According to PBEsol, Mo2Ru2CN (Pm) has an average volume per atom of 11 A^3/atom. According to mBEEF, Rb2HfF6 (Fm-3m) has an average volume per atom of 19 A^3/atom. In experiments on Rb2HfF6 (P-3m1), the volume is 17.43 Å³/atom (diffraction). According to HSE06, Sr5BaS2Se4 (C2/m) has an average volume per atom of 31 A^3/atom. According to PBEsol, V2ZrN3 (P4/nmm) has an average volume per atom of 10 A^3/atom. At the PBEsol+D3 level, Ga5P4Sb (Imm2) (under biaxial strain of +1% in the (100) plane) shows an average volume per atom of 22 A^3/atom. According to PBEsol, V2Ag3Zn (P4/mmm) (remark: not the ground state; doubtful) has an average volume per atom of 15 A^3/atom. According to PET-OMat-S (machine-learned potential), LaTiSiGe2 (I-4m2) has an average volume per atom of 20 A^3/atom. According to HSE06+D3(BJ), ZrSe3 (P2_1/m) (-1% strain applied along the [010] axis) has an average volume per atom of 22 A^3/atom. When unstrained ZrSe3 (P21/m) is measured, the volume is 23.74 Å³/atom (diffraction). At the HSE06 level, KLiZnTe2 (P3m1) shows an average volume per atom of 30 A^3/atom. According to PBEsol, Pb4SeTe3 (Cmmm) has an average volume per atom of 32 A^3/atom. At the r2SCAN level, Pb3SnC2Ge2 (Pmm2) shows an average volume per atom of 24 A^3/atom. According to WC, NaC (Immm) has an average volume per atom of 18 A^3/atom. When it is measured, the volume is 18.05 Å³/atom (diffraction). At the BLYP level, Zn4RhSc (F-43m) (+1.2% strain applied along the [001] axis) shows an average volume per atom of 15 A^3/atom. According to HSE06, Ga2InB2As5 (R3m) (pressure: 1.5 GPa) has an average volume per atom of 20 A^3/atom. According to PBEsol, Zn2Hg3Te5 (I-4m2) (+1.2% strain applied along the [001] axis) has an average volume per atom of 32 A^3/atom. At the TPSS level, TaTlKCsSe4 (I222) shows an average volume per atom of 36 A^3/atom.